First-principles data

molybdenum tetrachloride (space group P-31m)
functional: r2SCAN+U+rVV10
theoretical density: 3.14 g/cm3
energy relative to competing phases: 5 meV/atom
expt.: MoCl4 (α, P-31c): density = 3.192 g/cm³

cobalt antimony sulfide (space group P213), gap: own, wavelength: 589, thickness: 500
functional: r2SCAN with independent particles and r2SCAN's gap
electronic contribution to the relative permittivity at the independent-particle level: 20.58

C2CdO6Zn (space group R-3)
functional: r2SCAN meta-GGA
atomic volume: 10.4 A^3/atom

erbium scandium iridium silicide (ErScIr4Si4) (space group P4mm)
functional: GGA-PBE
remark: 4f moments left out
magnetization M: 0.00 μ_B/atom

iron chromium fluoride (FeCrF6) (space group P21/c)
functional: HSE06 hybrid DFT
theoretical direct gap E_g^dir: 4.17 eV
theoretical density: 3.54 g/cm3

ReFeAl2 (space group P4/nmm)
functional: r2SCAN meta-GGA
atomic volume: 13.1 A^3/atom

KN(NH2) (space group C2/m)
functional: HSE06 hybrid DFT
theoretical direct gap E_g^dir: 3.12 eV

rhenium nickel silicide (ReNiSi) (space group P-62m)
functional: the learned potential PET-OMATPES, at its own relaxed structure and not DFT's
V_0 (MLIP-relaxed structure): 12.14 A^3/atom
ML-potential energy of formation for structures optimised with the same potential: -0.349 eV per atom
ML-potential decomposition energy (negative if stable, all structures relaxed with the same potential): 35 meV/atom

magnesium ruthenium hydride (Mg2RuH4) (space group Cmcm)
functional: r2SCAN+rVV10
atomic volume: 9.9 A^3/atom
expt.: volume = 10.00 Å³/atom (diffraction)

nadorite (ClO2PbSb)
functional: HSE06+D3
E_f: -1.35 eV per atom

tantalum boride (Ta5B6) (space group Cmmm)
functional: GGA-PBE
atomic volume: 10.8 A^3/atom
expt.: volume = 10.61 Å³/atom (diffraction)

rubidium actinium tungsten oxide (RbAcW2O8) (space group I-4)
functional: HSE06 hybrid DFT
theoretical direct gap E_g^dir: 5.89 eV
theoretical density: 6.86 g/cm3
energy relative to competing phases: 21 meV/atom